DFT results

In the lab, SiO2 (amorphous) shows an electron mass of 0.5 m_e (film, tunnelling effective mass, thermally grown thin oxide, Fowler-Nordheim tunnelling). According to DFT (PBEsol), alpha-quartz SiO2 in P3221 has an electron effective mass m* of 0.50 m₀.
Experimentally, MgSiN2 (Pna21) has a smallest direct gap of 6.35 eV (film, optical transmittance). According to GW (G0W0@PBE), trigonal MgSiN2 in No. 156 (biaxial ε_∥ = +0.5%, (0001) plane) has a calculated lowest direct bandgap of 2.706 eV.
At the PBE+D3(BJ) level, hexagonal VWS2Se2 in No. 187 (lattice parameters set to TaWS2Se2 values) shows a near-Fermi-level density of states (DOS, window half-width ≈ 0.2 eV) of 0.177 states/eV per atom, a spin polarization near the Fermi level of -24.77 % and a maximum site-projected spin moment of 0.897 Bohr magnetons.
According to PET-OMAD-S (machine-learned potential), orthorhombic Hf2AlTiC4 in No. 47 (+0.5% [100] uniaxial strain) has a strain-induced change in total energy of 0.319 meV atom⁻¹ and a σ (uniaxial, tension positive) of 1.841 GPa.
According to EAM (force field), monoclinic Pt2Ni3Cu5 in No. 12 (+3% [100] uniaxial strain) has a strain-induced change in total energy of 5.545 meV atom⁻¹ and a σ (uniaxial, tension positive) of 4.964 GPa.
According to SCAN, D022 NbPd3 has a near-Fermi-level density of states (DOS, window half-width ≈ 0.2 eV) of 0.435 states/eV per atom and an average Fermi velocity of 4.820 10⁵ m/s.
According to CHGNet 0.3.0 (machine-learned potential), a two-dimensional crystal of GeS (biaxial in-plane strain ε = +1%) (remark: without LO-TO splitting) has a maximum zone-center phonon frequency (no LO-TO splitting) of 221 cm-1.
According to PET-OMat-S (machine-learned potential), a sheet of AgI has an enthalpy of formation of -0.36 eV/atom.
According to DFT (PBE), YScInN3 in P3m1 has a unit-cell parameter a of 3.355 Å, a c lattice constant of 8.042 Å, a volumetric mass density of 6.156 g/cm^3, a nearest-neighbor distance averaged over all atoms of 2.330 Å, a minimum distance from N to its nearest neighbors of 2.273 Å and a longest N–X distance (X = first-shell neighbor) of 2.396 Å.
According to DFT-LDA, SnGe in P63mc has a volumetric mass density of 5.731 g/cm^3, a nearest-neighbor distance averaged over all atoms of 2.618 Å, a unit-cell parameter a of 4.269 Å, a c lattice constant of 7.026 Å and a shortest distance between tin and a neighbouring atom of 2.618 Å.
At the DFT (PBEsol) level, a two-dimensional crystal of SnPtSe4 (biaxial in-plane strain ε = +2.4%) shows a valence band maximum below the vacuum level of 5.62 eV.
At the HSE06 hybrid DFT level, a two-dimensional crystal of ZrSeTe (remark: doubtful) shows a valence band maximum below the vacuum level of 5.96 eV.